First-principles data

[PBE+D3(BJ)] W4S5Se3 (Cm), +1% biaxial strain in the (100) plane: volume per atom = 19 Å³ per atom
[PBE] monoclinic Ta2RuCN2 (No. 8): average nearest-neighbor distance at the 6-coordinate Ru site = 2.295 Å
[PBE] orthorhombic In2GaAlAs4 (No. 42), at the lattice parameters of In2GaAlSb4: mean nearest-neighbour (NN) spacing = 2.725 Å, average nearest-neighbor distance at the 4-coordinate As site = 2.786 Å
[LAK] cubic perovskite KNbO3, +0.75% isotropic strain within the (001) plane: volume per atom = 13 Å³ per atom [measured: unstrained KNbO3 (P4mm): volume = 12.98 Å³/atom (diffraction)]
[PBE] trigonal Ru2RhAl3 (No. 164): density of electronic states g(E) within roughly 0.2 eV on either side of the Fermi level = 0.526 states/eV per atom, direction-averaged Drude plasma frequency = 5.601 eV, intraband plasma frequency ω_p (E ∥ ab) = 5.701 eV, Drude plasma energy ħω_p along the c axis = 5.394 eV, bulk resistivity × MFP, directional mean = 10.32 10⁻¹⁶ Ω m², resistivity–mean free path product in the basal plane = 10.47 10⁻¹⁶ Ω m²
[HSE06@PBE] SiGe (Pmma), -0.5% biaxial strain in the (001) plane: calculated bandgap energy = 0.8 eV [measured: Si0.5Ge0.5 (alloy, amorphous): optical gap = 1.43 eV (film, hydrogenated a-Si,Ge:H, about 50 at.% Ge, magnetron sputtered, Tauc plot)]
[SevenNet-0 (machine-learned potential)] orthorhombic Hf2SnSe6 (No. 71) (remark: doubtful: it relaxed to a cell whose proportions differ from the given one's by over 8%): B_0 = 80 GPa
[PBEsol] β-Y2Si2O7 (No. 12), +3% biaxial strain parallel to (001), zero out-of-plane strain (remark: doubtful): hole conductivity effective mass (directional harmonic mean) = 2.107 m_e
[PBE] defect stannite ZnGa2Se4 (No. 121): volume per atom = 25 Å³ per atom
[PBEsol] NiAs-type MnSe, +1% isotropic strain within the (0001) plane: net magnetization = 0.0 μB per atom
[r2SCAN] cubic ordered Ga0.5Al0.5N (No. 216) (remark: doubtful: it includes the strain energy of another functional's geometry): energy relative to the ordered P-4m2 structure = 5.896 meV per atom
[Vashishta (force field)] hexagonal SiO2 (No. 180), +1% isotropic strain within the (11-20) plane: volume per atom = 13 Å³ per atom [measured: unstrained SiO2 (P6222): volume = 13.23 Å³/atom (diffraction)]
[PBE] rhombohedral GaP (No. 166), -2.4% biaxial strain parallel to (10-10), zero out-of-plane strain (remark: without LO-TO splitting): ω_max(Γ) = 475 1/cm [measured: unstrained GaP (F-43m): highest zone-centre phonon = 366 cm⁻¹ (300 K, infrared reflectivity)]
[PBE] rhombohedral NbHfCSn (No. 160), P = 1 GPa: density of electronic states g(E) within roughly 0.2 eV on either side of the Fermi level = 0.519 states/eV per atom, average electron speed at the Fermi level = 2.807 10⁵ m/s
[PBE] trigonal K5Ag3 (No. 156) (remark: doubtful): unit cell dimension c = 21.62 Å
[PBE] farringtonite Mg3P2O8 (No. 14): calculated bandgap energy = 5.1 eV